First-principles data

ordered Mg0.4Cd0.6Se0.4Te0.6 (100) surface [Imm2, #44], film thickness 6.7 Å by DFT-LDA (remark: doubtful: the cells may differ in a second way, such as a distortion that only some of them made, so their differences needn't come from the stated change) → theoretical band gap 1.5 eV
Hf4NbC2N3 (110) surface [I4mm, #107], film thickness 9.0 Å by HSE06 hybrid DFT → theoretical band gap 0.0 eV
KICl2 [P6_3/mmc, #194] by DFT-LDA → theoretical band gap 1.7 eV
MoTe2 [P-6m2, #187], freestanding sheet, layer count 1 by HSE06 hybrid DFT → theoretical band gap 1.5 eV; vs experiment: MoTe2 (P63/mmc): optical gap 1.15 eV (film, 2 layers, 2 K, photoluminescence)
ordered WGe0.5Si1.5 (100) surface [P2_1/m, #11], film thickness 9.1 Å by HSE06 hybrid DFT → theoretical band gap 0.0 eV
Sr2CdAs2 (100) surface [Cmc2_1, #36], film thickness 8.8 Å by PBEsol+D3(BJ) → theoretical band gap 0.4 eV
scheelite-type ScVO4 [I41/a], (001) surface, 13.2 Å film by HISS → theoretical band gap 4.8 eV; vs experiment: bulk ScVO4 (I41/amd): optical gap 3.49 eV (77 K, lowest band of the luminescence excitation spectrum)
ordered Au4AgIn0.5Ga0.5 [C2/m, #12] by DFT (PBEsol) → theoretical band gap 0.0 eV